When FePt2Ni4 (space group C2/m) is calculated with HSE06 (remark: doubtful: it includes the strain energy of another functional's geometry), the formation energy is -0.24 eV per atom.
When cubic KS (dipotassium disulfide) (space group Fm-3m) is calculated with PET-OMAD-S (machine-learned potential), the formation energy is -0.28 eV per atom. As measured, K2S2 (P-62m) has a formation enthalpy of -432 kJ/mol (powder, 298.15 K, National Bureau of Standards selected value from evaluated thermochemical measurements).
We ran r2SCAN on Pt5Au (space group P4/mmm) and found that its elastic constant C33 is 288.5 GPa, its elastic constant C44 is 50.43 GPa, its Poisson's ratio (Hill average) is 0.406, its longitudinal speed of sound in a polycrystal is 3.864 km/s, its transverse speed of sound in a polycrystal is 1.535 km/s and its elastic Debye temperature is 207.0 K.
We ran r2SCAN on tetragonal SrPbMo<sub>2</sub>O<sub>8</sub> (space group I-4) (under uniaxial strain of +1.6% in the [001] direction) and found that its volume is 14.9 Å³ per atom.
When orthorhombic InB<sub>3</sub>N<sub>2</sub>P<sub>2</sub> (space group Pmm2) is calculated with mBJ, the median energy of the optical transitions is 2.650 eV.
When tetragonal V<sub>3</sub>Zn<sub>2</sub> (space group I4/mmm) (under uniaxial strain of +1.5% in the [110] direction) is calculated with PBEsol+DMFT, the largest lasting moment of a d shell in the paramagnet is 0.357 μB, the largest instantaneous moment of a d shell is 1.980 μB and the mass enhancement of the quasiparticles is 1.407.
When hexagonal KYO<sub>2</sub> (space group P6<sub>3</sub>/mmc) is calculated with PBEsol (remark: doubtful), the hole mass (harmonic mean over directions) is 1.402 m_e.
When monoclinic PtCoGeSi (space group Pm) is calculated with PBEsol, the density of states within about 0.2 eV of the Fermi level is 0.254 states/eV per atom.
We ran PBEsol on tetragonal ordered K<sub>0.5</sub>Na<sub>0.5</sub>AlGe (space group P4mm) (at p = 8 GPa) and found that its lattice constant a is 4.051 Å, its lattice constant c is 7.222 Å, its density is 3.661 g/cm³, its mean distance to the nearest neighbour is 2.710 Å, its shortest distance from Al to its first shell of neighbours is 2.546 Å and its longest distance from Al to its first shell of neighbours is 2.553 Å.
When tetragonal SrAg<sub>2</sub>S<sub>2</sub> (space group I4<sub>1</sub>/amd) is calculated with vdW-DF-cx (remark: doubtful: it includes the strain energy of another functional's geometry), the formation energy is -1.06 eV per atom.
When tetragonal AuIn<sub>3</sub>P<sub>2</sub>Te<sub>2</sub> (space group P-4m2) is calculated with SevenNet-l3i5 (machine-learned potential), the shear modulus (Hill average) is 14.88 GPa, the Young's modulus (Hill average) is 40.30 GPa, the elastic constant C11 is 70.53 GPa, the elastic constant C12 is 26.02 GPa, the elastic constant C13 is 37.86 GPa and the elastic constant C33 is 71.22 GPa.
We ran HSE06 on Y3GaO6 (space group Cmc21) (+1% biaxial strain in the (001) plane) and found that its calculated smallest direct gap is 5.468 eV, its energy relative to the unstrained cell is 2.466 meV/atom and its mean in-plane stress, positive in tension is 2.705 GPa. Experiment gives unstrained Y3GaO6 (Cmc21) a band gap of 5.49 eV (powder, UV-visible absorption).